First-principles data

Compound; Symmetry; Case; Functional; Remark; Result; observed
ZrSnTe₄; Cmc2₁, no. 36; -; rev-vdW-DF2; -; volume 31.7 Å³/atom; -
VRh₄Pt₄; I4/mmm, no. 139; -; DFT-HSE06; -; theoretical band gap 0.00 eV; -
TaCrAlC; -; (101̄0) surface slab, ca. 8 Å thick, in the ordered crystal's own setting, outermost Al sites occupied by Zr; DFT-PBEsol; -; "density of states within about 0.2 eV of the Fermi level 0.789 states/eV per atom; spin polarisation near the Fermi level 2.35 %"; -
Hf₂PdNiSi₂; R3m, no. 160; -; r2SCAN-L; -; volume 17.2 Å³/atom; -
Ti₂Ir₂Sn; P4/mbm, no. 127; neutral Sn vacancy defect (v_Sn), periodic cell with 30 atoms; DFT-r2SCAN; -; "mean outward shift of the defect site's first shell of neighbours 0.008 Å; largest shift of a host atom 0.053 Å"; -
Sc₂HfRu₃; P4/mmm, no. 123; -; DFT-PBEsol; -; density of states within about 0.4 eV of the Fermi level 0.711 states/eV per atom; -
RuAl₆Si₂; P6̄2m, no. 189; (101̄0) face, 11.7 Å thick film; DFT-HSE06; doubtful: it includes the strain energy of another functional's geometry; surface energy 0.83 J/m2; -
ordered CdSi₀.₇₅Ge₀.₂₅PAs; P1, no. 1; -; DFT-PBEsol; -; volume 22.6 Å³/atom; -
CdAlSbSe; R3m, no. 160; (112̄0) face, 6.5 Å thick film; PET-OMAD-S (machine-learned potential); -; surface energy 0.46 J/m2; -
PdAgF₄; C2/c, no. 15; S-for-F substitution (S_F) (2-fold site), 1/16 substitution; vdW-DF3-opt1; -; density of states within about 0.4 eV of the Fermi level 0.417 states/eV per atom; -
NaMg₂InSe₄; Ama2, no. 40; -; BLYP; doubtful: it includes the strain energy of another functional's geometry; formation energy -1.13 eV/atom; -
YAuAgAl; F-43m; neutral Au-on-Al antisite, 32-atom cell; DFT-r2SCAN; -; density of states within about 0.4 eV of the Fermi level 0.392 states/eV per atom; -
PbGe3STe3; Cm; -; DFT (LDA); -; formation energy -0.17 eV/atom; -
tungsten(IV) selenide; P6̄m2, no. 187; -; optB88-vdW; -; "theoretical widest gap near the Fermi level 1.090 eV; theoretical gap between filled and empty levels 1.090 eV"; WSe2 (P-6m2): optical gap 1.65 eV (film, 1 layer, A exciton absorption peak)
Ag₆Cu; R3̄, no. 148; -; DFT-r2SCAN; -; formation energy 0.06 eV/atom; -
Fr₂TeS₂; Cmc2₁, no. 36; (110) face, 6.4 Å thick film; DFT-HSE06; -; theoretical band gap 2.66 eV; -
AlPd₁₁Sn₄; Ama2, no. 40; distant pair; DFT-r2SCAN; doubtful; interaction energy of the pair (negative for attraction) 0.441 eV; -
TiAgAl2; I-4m2; (100) surface, 3.9 Å film; PBEsol+DMFT; -; "largest lasting moment of a d shell in the paramagnet 1.124 μB; largest instantaneous moment of a d shell 1.957 μB; mass enhancement of the quasiparticles 1.889"; -
Fe12B5Si; Immm; -; DFT-r2SCAN; -; "lattice constant a 6.551 Å; lattice constant b 6.831 Å; lattice constant c 7.775 Å"; -
RbICl; P-1; Rb-site K, 1 in 10; DFT-r2SCAN; doubtful: it includes the strain energy of another functional's geometry; substitution energy 0.06 eV; -
Pt₂GaSi; P2₁/m, no. 11; (001) face, 12.5 Å thick film; DFT-PBEsol; -; density of states within about 0.2 eV of the Fermi level 0.321 states/eV per atom; -
IrCoGeO6; P-31m; -; DFT-HSE06; -; theoretical band gap 0.00 eV; -
Cs₂CaCl₂I₂; I4/mmm, no. 139; Br-for-I substitution (Br_I), 1/10 substitution; DFT-HSE06; -; "theoretical widest gap near the Fermi level 5.376 eV; theoretical gap between filled and empty levels 5.376 eV"; -
La₄AgZn₂Al; R3̄m, no. 166; Sn-for-Al substitution (Sn_Al), 1/4 substitution; SOGGA; doubtful: it includes the strain energy of another functional's geometry; substitution energy -0.89 eV; -
Ta₃Nb₂V₂N₇; P3m1, no. 156; W-for-Ta substitution (W_Ta) (site 2 of 3), W doping level: 16.7%; DFT-r2SCAN; -; "lattice constant a 2.892 Å; lattice constant c 19.64 Å; mean distance from the doped site to its 6 nearest neighbours 2.156 Å; change in volume per atom -0.468 %"; -
MgZr₆Al; P4/mmm, no. 123; Ga-for-Al substitution (Ga_Al), 1/4 substitution; DFT-PBEsol; -; density of states within about 0.4 eV of the Fermi level 0.926 states/eV per atom; -
dicalcium plumbide; Pnma, no. 62; (100) face, 14.7 Å thick film; DFT-PBEsol; -; electron affinity 2.54 eV; -
Al₆AsSb₅; C2, no. 5; (100) face, 12.9 Å thick film; PET-MAD-S 1.6 (machine-learned potential); -; surface energy 0.65 J/m2; -
V₂CrMn; Fm3̄m, no. 225; (110) face, 6.1 Å thick film; DFT (LDA); -; density of states within about 0.2 eV of the Fermi level 1.335 states/eV per atom; -
Ca₂Mn₂VO₈; C2, no. 5; -; DFT-HSE06; -; theoretical band gap 2.60 eV; -
cubic niobium stannide; -; Sr-for-Nb substitution (Sr_Nb), 1/24 substitution; DFT-r2SCAN; -; density of states within about 0.4 eV of the Fermi level 0.973 states/eV per atom; -
Nb3B2; P4/mbm; Zn substituting for Nb (12-fold site), 1 in 18; DFT-PBEsol; -; substitution energy 0.98 eV; -